LiClO4 (Pnma): theory against experiment

Volume: expt.: 11.91 Å³/atom (173 K, diffraction); 12.05 Å³/atom (diffraction) | calculated: B3LYP 12.51 Å³/atom; PET-OMat (a learned potential that was trained on PBE), at its own relaxed structure and not DFT's 12.58 Å³/atom; PBE0 12.25 Å³/atom; GGA-PBEsol 12.02 Å³/atom; HSE 12.27 Å³/atom; r²SCAN 11.79 Å³/atom; r2SCAN+D4 11.55 Å³/atom; AM05 12.7 Å³/atom; vdW-DF2 12.37 Å³/atom; SCAN 11.63 Å³/atom; rev-vdW-DF2 11.91 Å³/atom; optB88-vdW 11.8 Å³/atom; revPBE 14.03 Å³/atom; GGA-PBE 12.78 Å³/atom
Density: expt.: 2.43 g/cm³ (given as specific gravity); 2.428 g/cm³ (orthorhombic); 2420 kg/m³, or 2.42 g/cm³; 2.4284 g/cm³ (298 K) | calculated: r2SCAN0 2.54 g/cm³; HSE 2.4 g/cm³; r²SCAN 2.5 g/cm³
Formation energy: expt.: -368.6 kJ/mol, or -0.6367 eV/atom (formation enthalpy); -381 kJ/mol, or -0.6581 eV/atom (formation enthalpy, 298.15 K); -380.7 kJ/mol, or -0.6576 eV/atom (formation enthalpy, 298 K); -380 kJ/mol, or -0.657 eV per atom (formation enthalpy, at 298 K, by solution calorimetry) | calculated: vdW-DF-cx -0.637 eV/atom; r2SCAN+D3 -0.687 eV/atom; HSE06+D3 -0.629 eV/atom; r2SCAN+rVV10 -0.706 eV/atom; GGA-PBEsol -0.687 eV/atom; GGA-PBE -0.555 eV/atom; B3LYP -0.494 eV/atom; PET-OMat (a learned potential that was trained on PBE), at its own relaxed structure and not DFT's -0.542 eV/atom; PBE0 -0.559 eV/atom; PET-MAD (a learned potential that was trained on r2SCAN), at its own relaxed structure and not DFT's -0.643 eV/atom; r²SCAN -0.646 eV/atom; BEEF-vdW, with its ensemble's spread -0.529 eV/atom; DFT-LDA -0.944 eV/atom; HSE -0.557 eV/atom